{"compound": "SnWTe4", "system": "two-dimensional (2D) nanosheet", "method": "PBEsol", "formation energy [eV per atom]": 0.1}
{"compound": "AgLiSe", "space_group": "P21", "system": "(001)-plane biaxial strain: +1.5%", "method": "PBEsol", "volume [A^3/atom]": 18}
{"compound": "MoNbS3Se", "space_group": "P3m1", "system": "under 0.5 GPa", "method": "rev-vdW-DF2", "volume [A^3/atom]": 19}
{"compound": "rock-salt YN", "space_group": "Fm-3m", "system": "-3% uniaxial strain along [110]", "method": "LDA", "ΔE vs. the undeformed cell [meV per atom]": 13.18, "uniaxial stress σ (positive in tension) [GPa]": -10.15}
{"compound": "Ni2Hf3Si3", "space_group": "Cmcm", "system": "-3% biaxial strain in (001), no Poisson relaxation", "method": "r2SCAN", "DOS near E_F (about ±0.4 eV) [states/eV per atom]": 0.446}
{"compound": "sphalerite-type cadmium telluride", "system": "-1% strain applied along the [111] axis", "measured": "unstrained CdTe (cubic, F-43m): band gap 1.44 eV (direct)", "method": "B3LYP", "calculated bandgap energy [eV]": 1.9}
{"compound": "rhombohedral GeSe", "space_group": "R3m", "measured": "GeSe (orthorhombic layered, Pnma): smallest direct gap 1.21 eV (300 K, photoreflectance)", "method": "GLLB-SC", "calculated minimum direct energy gap [eV]": 0.513}
{"compound": "SnMg2SiO6", "space_group": "R3", "system": "+3% biaxial strain in (0001), no Poisson relaxation", "method": "rigid-ion Morse (force field)", "ΔE vs. the undeformed cell [meV per atom]": 24.74, "direction-averaged in-plane stress σ_ip (positive for tension) [GPa]": 11.79}
{"compound": "Ag5PBr2", "space_group": "R-3m", "method": "MACE-MPA-0 (machine-learned potential)", "single-crystal elastic constant C44 [GPa]": 8.80}
{"compound": "Rb4Ca3CdCl12", "space_group": "Im-3m", "system": "-0.75% uniaxial strain along [001]", "method": "HSE06@PBE", "calculated minimum direct energy gap [eV]": 6.239}
{"compound": "GaS", "space_group": "R-3m", "measured": "GaS (3-layer polytype, R-3m): band gap 2.55 eV (film, room-temperature photoluminescence)", "method": "LDA (VWN)", "calculated bandgap energy [eV]": 1.2}
{"compound": "Al2SnWO8", "space_group": "Cm", "system": "+3.38% shear strain between [100] and [010]", "method": "PBE", "ΔE vs. the undeformed cell [meV per atom]": 2.451, "tangential stress [GPa]": 1.914}